trigonal Te (P3221)
functional: DFT-LDA
volume per atom: 32.1 A^3/atom
measured: volume = 33.94 Å³/atom (diffraction)

triclinic Li2CoCr3O8 (P-1, No. 2)
functional: PBE+U
net magnetic moment μ: 0.50 μB/atom

Sn3SSe5, two-dimensional structure, +1% biaxial strain in its plane
functional: r2SCAN meta-GGA
hole effective mass (harmonic mean over directions): 0.406 m0
strain-induced change in total energy: 2.275 meV atom⁻¹
mean in-plane 2D stress (positive = tensile): 0.839 N/m

BiSb3Se2Te4, two-dimensional structure, +1% biaxial strain in its plane
functional: GLLB-SC
calculated VBM–CBM gap: 1.13 eV

Cu2O (Pn-3m), +2% uniaxial strain along [110]
functional: DFT-LDA
volume per atom: 12.1 A^3/atom
measured: unstrained Cu2O (Pn-3m): volume = 12.96 Å³/atom (diffraction)

tetragonal FeCu3 (P4/mmm, No. 123), +1.2% biaxial strain in the (001) plane
functional: PET-OMat-S (machine-learned potential)
volume per atom: 12.0 A^3/atom

rhombohedral ordered Mg0.2Zn0.8S (R3m, No. 160), +3% biaxial strain in the (0001) plane, other dimensions held
functional: r2SCAN meta-GGA
ε(0): 8.9

orthorhombic ordered Al0.5In0.5 (Imma, No. 74)
functional: DFT (PBE)
DOS within ~0.4 eV of EF: 0.454 states/eV per atom

orthorhombic La2HgPbSi2 (Imm2, No. 44), +1.5% uniaxial strain along [100]
functional: DFT (PBEsol)
longest Si–X distance (X = first-shell neighbor): 2.638 Å
mean transverse strain ε_trans: -0.472 %

rock-salt TiN (Fm-3m)
functional: DFT (PBE)
a-axis length: 4.249 Å
ρ_calc: 5.356 g/cm³
nearest-neighbor distance averaged over all atoms: 2.125 Å
shortest center-to-vertex distance in the Ti coordination polyhedron: 2.125 Å
longest Ti–X distance (X = first-shell neighbor): 2.125 Å
measured: a = 4.24 Å (cubic, 298 K), density = 5.4 g/cm³ (cubic (fcc))

trigonal rubidium hexafluorogermanate
functional: DFT (PBE)
a-axis length: 5.961 Å
cell parameter along the c axis: 4.956 Å
ρ_calc: 3.893 g/cm³
nearest-neighbor distance averaged over all atoms: 2.103 Å
measured: a = 5.82, c = 4.79 Å (X-ray diffraction)

cubic ordered BaZr0.5Hf0.5O3 (Fm-3m, No. 225)
functional: SevenNet-l3i5 (machine-learned potential)
formation enthalpy: -3.31 eV atom⁻¹

NaH (Fm-3m), -1% biaxial strain in the (001) plane
functional: HSE06@PBE
calculated VBM–CBM gap: 4.87 eV

hexagonal La4P2Se3 (P-6m2, No. 187)
functional: DFT (PBE)
volume per atom: 31.6 A^3/atom

TaTe2, sheet
functional: optB86b-vdW
lowest optical phonon frequency at Γ (imaginary shown as negative): 106.5 1/cm

orthorhombic Cs2PbO3 (Cmcm, No. 63)
functional: SevenNet-0 (machine-learned potential)
formation enthalpy: -1.23 eV atom⁻¹

tetragonal ordered RbCl0.5Br0.5 (P4/mmm, No. 123), -1.5% biaxial strain in the (001) plane
functional: DFT (PBE)
volume per atom: 33.6 A^3/atom

Pb2TiTaO6 (P4/mmm)
functional: DFT-LDA
DOS within ~0.2 eV of EF: 0.271 states/eV per atom

4H-ZnS (P63mc), +1.6% biaxial strain in the (0001) plane
functional: DFT (PBE)
strain-induced change in total energy: 4.405 meV atom⁻¹
average in-plane stress (tensile positive): 2.147 GPa

monoclinic ordered InSe0.625S0.375 (Cm, No. 8)
functional: r2SCAN+rVV10
hole effective mass (harmonic mean over directions): 0.274 m0

ilmenite-type magnesium metastannate (R-3, No. 148)
functional: DFT (PBE)
volume per atom: 12.0 A^3/atom

WO3 (Pm-3m)
functional: r2SCAN meta-GGA
calculated Eg (direct): 1.685 eV
measured: WO3 (P21/c): smallest direct gap = 3.5 eV (direct optical gap, photoelectrochemical)

γ-TiCu
functional: PET-OMat-S (machine-learned potential)
volume per atom: 14.3 A^3/atom
measured: volume = 14.22 Å³/atom (diffraction)

ferroelectric lithium niobate (R3c, No. 161)
functional: SevenNet-l3i5 (machine-learned potential)
formation enthalpy: -2.48 eV atom⁻¹
measured: formation enthalpy = -1342 kJ/mol, or -2.782 eV/atom (rhombohedral, powder, 298 K, oxide melt solution calorimetry with thermochemical cycle)

monoclinic Pt3Al4 (C2/m, No. 12)
functional: DFT (PBEsol)
mean distance d_avg of the 12 nearest atoms from the Pt site: 2.758 Å

NbWSe4 (P-6m2)
functional: PBE+D3(BJ)
a-axis length: 3.348 Å
cell parameter along the c axis: 12.66 Å
ρ_calc: 8.010 g/cm³
nearest-neighbor distance averaged over all atoms: 2.563 Å
shortest center-to-vertex distance in the W coordination polyhedron: 2.546 Å
longest W–X distance (X = first-shell neighbor): 2.546 Å

trigonal ordered Sn0.5Si0.125Ge0.375 (P3m1, No. 156), +3% biaxial strain in the (0001) plane
functional: DFT (PBE)
calculated VBM–CBM gap: 0.00 eV

monoclinic ordered In0.5Ga0.5P0.5As0.5 (Pm, No. 6), +2.4% biaxial strain in the (100) plane, other dimensions held
functional: DFT-LDA
strain-induced change in total energy: 12.56 meV atom⁻¹
average in-plane stress (tensile positive): 3.481 GPa

rhombohedral arsenic triiodide (R-3, No. 148), -0.8% uniaxial strain along [1-100]
functional: r2SCAN+D4
calculated VBM–CBM gap: 2.36 eV
measured: unstrained AsI3 (R-3): band gap = 2.54 eV (single crystal, linear extrapolation to 0 K)

rhombohedral ordered Na0.5Li0.5NbO3 (R3, No. 146)
functional: DFT (PBE)
volume per atom: 11.9 A^3/atom

trigonal Ta3Ti3C4 (P3m1, No. 156)
functional: DFT (PBEsol)
volume per atom: 12.5 A^3/atom

triclinic Re3S4Cl (P-1, No. 2), -3% biaxial strain in the (001) plane
functional: PBE0@PBE
calculated Eg (direct): 2.364 eV